r2SCAN+rVV10 run on rubidium magnesium tin chloride Rb2MgSnCl6 (P21) finished: V/N = 28.3 Å^3/atom
DFT (PBEsol) run on barium gold hydride BaAu2H2 (R3m) finished: V/N = 19.4 Å^3/atom
r2SCAN meta-GGA run on B2S3 (Cm) finished: V/N = 25.6 Å^3/atom; vs experiment: B2S3 (P21/c): volume 20.04 Å³/atom (diffraction)
r2SCAN+rVV10 run on TlSeCN (Pbcm) finished: V/N = 22.3 Å^3/atom
r2SCAN meta-GGA run on bismuth thorium nitride BiThN (P4/nmm) finished: V/N = 24.8 Å^3/atom
r2SCAN+rVV10 run on TaO2I (Cm) finished: V/N = 19.9 Å^3/atom
r2SCAN meta-GGA run on yttrium cadmium tin phosphide YCdSn3P5 (R3m) finished: V/N = 21.5 Å^3/atom
r2SCAN meta-GGA run on rubidium lithium sulfide RbLiS (Pnma) finished: V/N = 26.7 Å^3/atom; vs experiment: RbLiS (P4/nmm): volume 23.67 Å³/atom (diffraction)
r2SCAN meta-GGA run on palladium copper hydride Pd2CuH3 (Imm2) finished: V/N = 8.8 Å^3/atom
r2SCAN+rVV10 run on LuHO (F-43m) finished: V/N = 11.2 Å^3/atom
r2SCAN+D3 run on cubic perovskite CsCaBr3 (Pm-3m) finished: V/N = 36.5 Å^3/atom
r2SCAN meta-GGA run on tantalum molybdenum arsenide TaMoAs2 (P-6m2) finished: V/N = 16.8 Å^3/atom
r2SCAN+rVV10 run on KOCN (Ima2) finished: V/N = 15.4 Å^3/atom
r2SCAN meta-GGA run on NaZnInTe3 (Cc) finished: V/N = 35.0 Å^3/atom
DFT (PBEsol) run on RbBO2 (Fd-3m) finished: V/N = 10.6 Å^3/atom; vs experiment: RbBO2 (R-3c): volume 16.12 Å³/atom (293 K, diffraction)
optB86b-vdW run on YBrF (R-3m) finished: V/N = 22.0 Å^3/atom
r2SCAN meta-GGA run on NaCd3SbO6 (R-3c) finished: V/N = 13.3 Å^3/atom
r2SCAN+rVV10 run on intermetallic TlPb2Bi (I4/mmm) finished: V/N = 30.6 Å^3/atom
r2SCAN meta-GGA run on yttrium silver sulfide YAgS2 (P21/c) finished: V/N = 22.7 Å^3/atom
r2SCAN meta-GGA run on Sm3GeC (Pm-3m) finished: V/N = 24.1 Å^3/atom
HSE06 hybrid DFT run on YHS (P-6m2) finished: V/N = 15.0 Å^3/atom
r2SCAN+rVV10 run on lithium strontium lanthanum chloride LiSrLaCl6 (P3) finished: V/N = 23.4 Å^3/atom
r2SCAN+rVV10 run on barium gallium hydride BaGa2H2 (P-3m1) finished: V/N = 17.2 Å^3/atom; vs experiment: volume 17.40 Å³/atom (diffraction)
r2SCAN meta-GGA run on AgPbSeI (P3m1) finished: V/N = 32.2 Å^3/atom
r2SCAN meta-GGA run on lead zinc fluoride PbZnF6 (R-3) finished: V/N = 13.8 Å^3/atom; vs experiment: volume 13.86 Å³/atom (diffraction)
r2SCAN meta-GGA run on thortveitite-type In2Si2O7 finished: V/N = 12.0 Å^3/atom; vs experiment: volume 11.89 Å³/atom (300 K, diffraction)
r2SCAN+rVV10 run on B2SO6 (C2) finished: V/N = 11.0 Å^3/atom
r2SCAN meta-GGA run on palladium copper silver hydride Pd2CuAgH2 (Cmmm) finished: V/N = 10.7 Å^3/atom
r2SCAN+rVV10 run on Ba2MgP2 (Ibam) finished: V/N = 29.7 Å^3/atom
r2SCAN meta-GGA run on PbPd(CO3)2 (P-1) finished: V/N = 13.8 Å^3/atom
r2SCAN meta-GGA run on Dy3BiGe3S12 (Cc) finished: V/N = 22.0 Å^3/atom
r2SCAN meta-GGA run on lithium tin germanide Li2Sn2Ge (P4/mbm) finished: V/N = 20.9 Å^3/atom